First-principles data

When orthorhombic Cs₂PdP₂ (space group Cmcm, #63) is calculated with r2SCAN+rVV10, the atomic volume is 31.1 Å^3/atom.
We ran r2SCAN+rVV10 on FeSi4P4 (space group P1) and found that its atomic volume is 15.8 Å^3/atom.
When TlPb2Cl2F5 (space group R3m) is calculated with r2SCAN+rVV10, the atomic volume is 17.6 Å^3/atom.
We ran r²SCAN on trigonal Mg₅ZnO₆ (space group P3̄m1, #164) and found that its atomic volume is 9.4 Å^3/atom.
When Ag2PbO2 (space group C2/c) is calculated with r²SCAN, the atomic volume is 17.7 Å^3/atom. In the lab, it shows a volume of 17.30 Å³/atom (diffraction).
We ran PBE on triclinic Cs₁₀Cd₂O₇ (space group P1̄, #2) and found that its atomic volume is 31.2 Å^3/atom.
When K2NiF4-type K₂ZnF₄ is calculated with r²SCAN, the atomic volume is 15.3 Å^3/atom. When it is measured, the volume is 15.42 Å³/atom (diffraction).
We ran r²SCAN on cubic Ca₂NiPt (space group Pm3̄m, #221) and found that its atomic volume is 20.5 Å^3/atom.
When tetragonal BaIrGa (space group P4/nmm, #129) is calculated with r²SCAN, the atomic volume is 27.1 Å^3/atom.
When trigonal Y₂O₂(CN₂) (space group P3̄m1, #164) is calculated with r²SCAN, the atomic volume is 13.9 Å^3/atom.
We ran r²SCAN on trigonal Ba₄IrPt₃ (space group P3̄m1, #164) and found that its atomic volume is 30.2 Å^3/atom.
When rhombohedral KB₂F₇ (space group R3̄, #148) is calculated with r²SCAN, the atomic volume is 13.3 Å^3/atom.
We ran r2SCAN+rVV10 on Ca2CuZn2P3 (space group P63/mmc) and found that its atomic volume is 18.5 Å^3/atom. Experiment gives it a volume of 19.04 Å³/atom (diffraction).
When reidite-type HfSiO₄ is calculated with r²SCAN, the atomic volume is 9.7 Å^3/atom. Experiment gives HfSiO4 (I41/amd) a volume of 10.73 Å³/atom (diffraction).
We ran PBE on YMgPb (space group I4/mmm) and found that its atomic volume is 26.7 Å^3/atom.
We ran r2SCAN+rVV10 on orthorhombic RbAg₂AsS₄ (space group I222, #23) and found that its atomic volume is 24.1 Å^3/atom.
We ran r²SCAN on tetragonal ReMn₃Os₂ (space group P4/mmm, #123) and found that its atomic volume is 13.5 Å^3/atom.
When ThGa3N (space group P4/nmm) is calculated with r²SCAN, the atomic volume is 19.9 Å^3/atom.
We ran r²SCAN on rhombohedral BaPbTi₂O₆ (space group R3m, #160) and found that its atomic volume is 12.8 Å^3/atom.
When beta-MnO₂ is calculated with r2SCAN+U, the atomic volume is 9.2 Å^3/atom. As measured, it has a volume of 9.25 Å³/atom (diffraction).
We ran r²SCAN on LiMg2TcH6 (space group R-3) and found that its atomic volume is 8.1 Å^3/atom.
When Y2BrF5 (space group P21/c) is calculated with r²SCAN, the atomic volume is 15.2 Å^3/atom.
We ran r²SCAN on YbCo2Ge2 (space group I4/mmm) and found that its atomic volume is 15.5 Å^3/atom.
We ran r²SCAN on tetragonal Cs₂Zn(CO₃)₂ (space group I4̄2d, #122) and found that its atomic volume is 16.6 Å^3/atom.